Calculated properties

Within hybrid DFT (HSE06), Mg on Al's site next to Mg on Al's site in α-Al2O3 in R-3c (remark: the host may rearrange around Mg_Al–Mg_Al(+2)) is found to have a complex binding energy (isolated defects minus complex) for Mg_Al^+ + Mg_Al^+ -> (Mg_Al–Mg_Al)^2+ of -0.06 eV.
A C atom occupying an As lattice site in AsCa4OP in I4mm was studied in r2SCAN with HSE06 band edges, where its (+/0) donor level above the valence band equals 0.37 eV, its (+/0) donor level below the conduction band equals 1.66 eV, its (0/-) acceptor level above the valence band equals 0.92 eV and its (0/-) acceptor level below the conduction band equals 1.11 eV.
Within hybrid DFT (HSE06), the (001) facet of potassium tetrachlorocobaltate(II) in P21/c (K-terminated, with Cl beneath, from the bulk band edges) is found to have a CBM depth below vacuum of 1.67 eV.
Within r2SCAN with HSE06 band edges, a Mn atom occupying a Zr lattice site in reidite (zirconium orthosilicate) in I41/a is found to have a (-/2-) double acceptor level above the valence band of 2.68 eV and a (-/2-) double acceptor level below the conduction band of 3.30 eV.
Within r2SCAN with HSE06 band edges, interstitial O in Ruddlesden-Popper Ba2SnO4 in I4/mmm (remark: further charges may be stable) is found to have a PL band width W(300 K) for hole capture by the -2 state of 0.55 eV.
Within hybrid DFT (HSE06), the (001) facet of BaCu2O2 in I41/amd (terminated by a half layer of Ba, with O beneath, from the bulk band edges) is found to have an E_vac − E_VBM of 3.90 eV.
Within r2SCAN with HSE06 band edges, interstitial Zn in ZnS in P3m1 (in the growth that favours it most) (remark: further charges may be stable) is found to have a defect formation enthalpy with the Fermi energy at midgap of 2.11 eV.
Within hybrid DFT (HSE06), a Li atom occupying a Mg lattice site in Mg5SSe4 in Immm (site 2a: 0 0 0) (remark: further charges may be stable) is found to have a (0/-) acceptor level above the valence band of 0.03 eV and a (0/-) acceptor level below the conduction band of 2.67 eV.
The (010) surface of omeiite (OsAs2) in Pnnm (ending in As over Os) was studied in DFT (r2SCAN), where its outward relaxation of surface As atoms relative to the slab center equals 0.08 Å.
Within DFT (r2SCAN), the (100) facet of Ho3N4OP in I4/mcm (Ho-terminated, with 2 N beneath, from the bulk band edges) (remark: The ionisation energy lies outside the usual range, so it may be wrong; 4f levels left out) is found to have an E_vac − E_VBM of 1.38 eV.
Within DFT (r2SCAN), F on O's site next to Na on Mg's site in MgO in Fm-3m is found to have an E_rel (lowest found at r = 3.64 Å, q = 0, zero at the nearest pair) of 0.44 eV and an E_rel (lowest found at r = 4.7 Å, q = 0, zero at the nearest pair) of 0.38 eV.
A Nd atom occupying a W lattice site in β-tungstic oxide in Pbcn was studied in r2SCAN with HSE06 band edges (remark: further charges may be stable; 4f levels left out), where its (-/3-) transition level above the valence band equals 1.45 eV and its (-/3-) transition level below the conduction band equals 1.43 eV.
Within DFT (r2SCAN), the (001) facet of Cu2S2SiTe2Zn in C2 (terminated by a half layer of Zn, with Te beneath) is found to have a mean in-plane tensile surface stress of 0.4 N/m.
A random alloy of Zr5Pt0.75Sb2.25 in P63/mcm was studied in DFT (r2SCAN), where its mixing energy equals 3.2 meV/atom, its regular-solution interaction parameter equals 0.045 eV per shared site, its net spin magnetization equals 0.00 Bohr magnetons per atom, its ρ equals 8.27 g cm⁻³ and its V/V_Vegard − 1 equals 0.5 %.
Within r2SCAN+U, a chemically disordered alloy of GdTixGa1−xO3 (x = 0.375) in Pnma is found to have a volume of 11.5 Å^3/atom.
Within r2SCAN+rVV10, a neutral Cd monovacancy in CdSe4Zn3 in P-4m2 (Cd-rich regime) is found to have a formation energy of 3.31 eV.
The (110) surface of Sc4BS3 in Cmmm (ending in half a plane of S over 2 Sc) was studied in DFT (r2SCAN), where its surface energy per unit area equals 1.43 J m-2.
AgNb3O8 in Ibam was studied in DFT (r2SCAN), where its E_form equals -2.55 eV per atom.
Within hybrid DFT (HSE06), a Bi monovacancy in BiGaIn2S6 in P21/m (remark: further charges may be stable) is found to have a (3+/+) transition level above the valence band of 0.34 eV, a (3+/+) transition level below the conduction band of 2.38 eV, a (+/-) transition level above the valence band of 1.51 eV, a (+/-) transition level below the conduction band of 1.21 eV, a (-/3-) transition level above the valence band of 1.51 eV and a (-/3-) transition level below the conduction band of 1.21 eV.
silicon monotelluride in C2 was studied in r2SCAN+rVV10, where its E_form equals 0.03 eV per atom.
Cl on O's site in SrCa(CO3)2 in Pmc21 (site 2b at 0.5 0.15 0.88) was studied in r2SCAN with HSE06 band edges (remark: further charges may be stable), where its ZPL position for hole capture by a center of charge 0 equals 3.70 eV, its Franck-Condon shift dFC for capture of a hole by a center of charge 0 equals 2.57 eV, its average phonon energy ⟨ħω⟩ for hole trapping at a defect of charge 0 equals 73 meV, its lower bound on the electron–phonon coupling strength (Huang–Rhys S) for hole capture at defect charge 0 equals 35.0, its classical activation energy for non-radiative capture of a hole by the defect with charge 0 equals 0.12 eV and its vertical emission energy for radiative hole capture by the 0 state equals 1.13 eV.
The (103) facet of Ge2MnRuY in I-4m2 (Mn-terminated, with Ge beneath and, on the other side, Ru-terminated, with Ge beneath) was studied in DFT (r2SCAN), where its surface energy γ̄ (mean of top and bottom surfaces) equals 1.36 J m-2 and its mean surface stress (fxx + fyy)/2 (tension positive) equals 0.3 N/m.
Within DFT (r2SCAN), enargite-type copper thiophosphate is found to have a volume of 17.1 Å^3/atom. Experimentally, Cu3PS4 (Pmn21) has a volume of 17.52 Å³/atom (diffraction).
Within r2SCAN+rVV10, the (101) surface of Tl5Te2Cl in I4/mcm (ending in half a plane of Tl over Te, Tl, Cl, Tl, Te and 3 Tl) is found to have a surface energy per unit area of 0.32 J m-2.
The (001) surface of Ag6SiO4(SO4) in I41/amd (ending in half a plane of Ag over 4 O) was studied in DFT (r2SCAN), where its mean in-plane tensile surface stress equals -0.6 N/m.
Within hybrid DFT (HSE06), the (110) surface of La2O(CN2)2 in C2/c (ending in N over C, from the bulk band edges) is found to have a CBM depth below vacuum of 1.91 eV.
Within DFT (r2SCAN), the (010) facet of GaLaNi in P21/c (Ni-terminated, with LaGa beneath) is found to have a surface energy per unit area of 1.15 J m-2.
The (100) facet of antiperovskite Ca3OSn in Pm-3m (terminated by a half layer of Ca2O, with CaSn beneath) was studied in DFT (r2SCAN) (remark: The ionisation energy lies outside the usual range, so it may be wrong), where its vacuum work function equals 1.78 eV.
Within r2SCAN with HSE06 band edges, F on O's site in Ca3(BO3)2 in R-3c (remark: further charges may be stable) is found to have a PL band width W(300 K) for hole capture by the -1 state of 1.01 eV.
A Sb monovacancy in AsOSbSr4 in I4mm (under the most favorable growth conditions for the defect) was studied in r2SCAN+rVV10 with HSE06 band edges, where its defect formation enthalpy with the Fermi energy at midgap equals 0.26 eV.
The (201) facet of bonaccordite (BFeNi2O5) (terminated by a half layer of Ni, with 5 O beneath) was studied in r2SCAN+U, where its outward relaxation of surface Ni atoms relative to the slab center equals -0.35 Å.
Within r2SCAN with HSE06 band edges, CCsLiN2 in P2/c is found to have a depth of the n-type pinning level below EC of 1.09 eV.